MACE-MPA-0 (machine-learned potential) run on Ta2LaCs2O8 (P4/mmm, #123), +1.6% uniaxial strain along [100] finished: volume = 18.2 Å³ per atom
HSE06@PBE run on SnZnMgGeO6 (R3, #146), at 2 GPa finished: calculated smallest direct gap = 4.452 eV
MACE-MPA-0+D3(BJ) (machine-learned potential) run on ordered SnS1.25Se0.75 (Pm, #6), Pm order with 46% unlike pairs finished: energy relative to the Pm order with 50% unlike pairs = -0.408 meV/atom
GFN1-xTB (tight binding) run on WNbS4, freestanding sheet, +1.6% biaxial strain in its plane finished: lowest optical phonon at the zone centre (negative if imaginary) = 102.9 cm⁻¹
PBEsol run on SnSe, sheet, -1% biaxial strain in its plane finished: ionization potential = 4.09 eV
PBE run on CoFe3 (R-3m, #166) finished: lattice constant a = 2.483 Å, lattice constant c = 24.22 Å, density = 8.721 g/cm³, mean distance to the nearest neighbour = 2.465 Å, shortest distance from Co to its first shell of neighbours = 2.483 Å, longest distance from Co to its first shell of neighbours = 2.493 Å
r2SCAN run on Cu4Ag2PtNi (P4/mmm, #123), +2.4% biaxial strain in the (001) plane finished: density of states within about 0.4 eV of the Fermi level = 0.428 states/eV per atom
PBEsol run on Sn2CuAg5 (Pm, #6) finished: volume = 17.5 Å³ per atom
GFN1-xTB (tight binding) run on WMoS2Se2 (P-6m2), +0.5% uniaxial strain along [1-100] (remark: doubtful: it relaxed to a cell whose proportions differ from the given one's by over 8%) finished: volume = 18.2 Å³ per atom
PBE run on isoferroplatinum (FePt3) (remark: not the ground state) finished: elastic Debye temperature = 290.2 K
WC run on ordered Ge0.5Si0.5N (P3m1, #156) (remark: doubtful: it includes the strain energy of another functional's geometry) finished: energy of formation = -0.58 eV per atom
PBE run on AlScLa2O6 (P4/mmm, #123) finished: lattice constant a = 5.541 Å, lattice constant c = 3.989 Å, density = 6.044 g/cm³, mean distance to the nearest neighbour = 2.087 Å
PBEsol run on zinc-blende ZnS (F-43m), +1.6% biaxial strain in the (001) plane finished: volume = 19.5 Å³ per atom [experimental value: unstrained ZnS (F-43m): volume = 20.51 Å³/atom (diffraction)]
PBEsol run on LiCaGa (P-6m2), -2.4% biaxial strain in the (0001) plane, other dimensions held finished: calculated band gap = 0.00 eV
PBEsol run on AlIn6As4Sb3 (R3m, #160), -2% biaxial strain in the (0001) plane finished: calculated band gap = 0.00 eV
r2SCAN run on wurtzite boron phosphide (remark: without LO-TO splitting) finished: top optical phonon = 817 cm⁻¹ [experimental value: BP (zinc blende, F-43m): highest zone-centre phonon = 794 cm⁻¹ (300 K, Raman scattering)]